Formula  Space group  System  Functional  Remark  Result  experiment
SrHgAsBr  Pmm2  -  GGA-PBE  -  electron effective mass m* 0.29 m0  -
ZnMg₂O₃  P-3m1, trigonal  biaxially strained by +1.2% in the (0001) plane  DFT-LDA  -  direction-averaged hole mass mh (harmonic mean) 1.087 m0; ΔE vs. the undeformed cell 2.993 meV/atom; average in-plane normal stress (+ tensile, − compressive) 4.580 GPa  -
AlAuS₂  P-3m1, trigonal  -  r²SCAN  -  formation enthalpy -0.49 eV/atom  -
NaCs₂I₃  P-3m1, trigonal  -  GGA-PBEsol  -  static relative permittivity 6.8  -
L11 AgPt  R-3m, rhombohedral  -  CHGNet 0.3.0 (machine-learned potential)  -  V/N 16.5 Å³/atom  -
germanium dioxide (GeO₂)  C2/c, monoclinic  biaxially strained by +0.5% in the (001) plane  GGA-PBEsol  -  computed direct band gap 3.597 eV  unstrained GeO2 (rutile, P42/mnm): band gap = 4.68 eV (10 K, optical absorption)
Co₂LiO₃  C2/c, monoclinic  -  HSE  -  magnetic moment per atom 0.50 μB per atom  -
2H-NbLiS₂  P6₃/mmc, hexagonal  at a pressure of 4 GPa  GGA-PBE  -  lattice constant a 3.331 angstrom; unit-cell edge length c 12.65 angstrom; mass density 4.482 g/cm3; average nearest-neighbor distance ⟨dNN⟩ 2.487 angstrom; min. Nb–1NN distance 2.485 angstrom; first-shell Nb bond distance (max.) 2.485 angstrom  NbLiS2 (P63/mmc) at ambient pressure: a = 3.331, c = 12.9 Å (diffraction)
TiNbN2  P-6m2  -  PET-OMAD-S (machine-learned potential)  -  bulk elastic modulus 273 GPa  -
NbTa₂HfN₄  P3m1, trigonal  -  rev-vdW-DF2  -  D(E) averaged from about 0.2 eV below to about 0.2 eV above EF 0.418 states/eV per atom  -
HgMg₂Li  Fm-3m, cubic  keeping the LiMg₂Tl lattice  rSCAN  -  D(E) averaged from about 0.2 eV below to about 0.2 eV above EF 0.251 states/eV per atom; average band velocity magnitude at EF 11.54 10⁵ m/s  -
InAgOSe  P3m1, trigonal  -  GGA-PBE  -  lattice constant a 3.775 angstrom; unit-cell edge length c 6.952 angstrom; mass density 6.148 g/cm3; average nearest-neighbor distance ⟨dNN⟩ 2.363 angstrom  -
ordered GaTe₀.₂₅Se₀.₇₅  P-3m1, trigonal  P-3m1 ordered phase, 0% dissimilar pairs  HSE06@PBE  -  computed electronic band gap 1.18 eV  -
VNi₄GeO₈  Imm2, orthorhombic  -  PBE+U  -  formation enthalpy -1.71 eV/atom  -
ordered Sn₀.₅Si₀.₅O₂  Pc, monoclinic  uniaxial strain ε = +2% along [010]  HSE06@PBE  -  computed electronic band gap 4.94 eV  -
RuPtS4  Cmmm  -  LAK  doubtful: it includes the strain energy of another functional's geometry  formation enthalpy -0.21 eV/atom  -